Within PBE0, LuGaO3 (P63cm) is found to have a calculated band gap of 5.33 eV.

Within HSE06 hybrid DFT, wollastonite-2M (CaO3Si) is found to have a calculated band gap of 6.71 eV.

Dy6IrO12 (R-3) was studied in HSE06 hybrid DFT (remark: 4f levels left out), where its calculated band gap equals 2.02 eV.

When C (diamond, Fd-3m) is measured, the band gap is 5.4 eV (0 K). Within HSE06 hybrid DFT, C (Immm) is found to have a calculated band gap of 1.36 eV.

Within r2SCAN meta-GGA, BN2Zr4 (Cmcm) is found to have a calculated band gap of 0.00 eV.

Within DD-RSH-CAM with spin-orbit coupling, AlLu3O6 (R-3) is found to have a calculated band gap of 7.61 eV.

Al2AsCa3Ge (Imm2) was studied in r2SCAN meta-GGA, where its calculated band gap equals 0.00 eV.

AlB2BiO6 (C2) was studied in DD-RSH-CAM with spin-orbit coupling, where its calculated band gap equals 7.15 eV.

Within HSE06 hybrid DFT, Ag2BeGeO4 (Pc) is found to have a calculated band gap of 2.33 eV.

Experimentally, Ge7Ir3 (Im-3m) has a band gap of 0 eV (a metal, no gap). Within DFT (PBEsol), Ge7Ir3 (Im-3m) is found to have a calculated band gap of 0.00 eV.

Measurements on O3SrTi (I4/mcm) find a band gap of 3.26 eV (perovskite, single crystal, 3 K, optical absorption). Within r²SCAN+U, tetragonal O3SrTi (I4/mcm) is found to have a calculated band gap of 2.49 eV.

HgO4Te (C2/c) was studied in HSE06 hybrid DFT, where its calculated band gap equals 3.50 eV.

Ag2MgSnTe4 (I-4) was studied in HSE06+D3, where its calculated band gap equals 1.24 eV.

BaCaGa4O8 (Imm2) was studied in HSEsol, where its calculated band gap equals 4.94 eV.

Na3NbO4 (C2/m) was studied in HSE06 hybrid DFT, where its calculated band gap equals 5.67 eV.

Ti2Ta5 (I4/mmm) was studied in r2SCAN meta-GGA, where its calculated band gap equals 0.00 eV.

Within HSE06 hybrid DFT, CuSSeY (P3m1) is found to have a calculated band gap of 2.31 eV.

In the lab, O8Te3Zn2 (C2/c) shows a band gap of 3.75 eV (single crystal, optical absorption). Within DD-r²SCANH with spin-orbit coupling, zincospiroffite (O8Te3Zn2) is found to have a calculated band gap of 5.69 eV.

As measured, ISbSe (Pnma) has a band gap of 1.61 eV (SbSI type). Within HSE06 hybrid DFT, ISbSe (Pnma) is found to have a calculated band gap of 1.92 eV.

TmCuO2 (P3m1) was studied in DD-r²SCANH (remark: 4f levels left out), where its calculated band gap equals 3.02 eV.

Within HSE06 hybrid DFT, Cu2Se2SiTe2Zn (C2) is found to have a calculated band gap of 1.36 eV.

Within HSE06 hybrid DFT, Ba6CeO8 (Fm-3m) is found to have a calculated band gap of 4.20 eV.

Al2Mg2S5 (P-3m1) was studied in HSE06 hybrid DFT, where its calculated band gap equals 2.93 eV.

Within r2SCAN meta-GGA, La4P3S (Cmmm) is found to have a calculated band gap of 0.00 eV.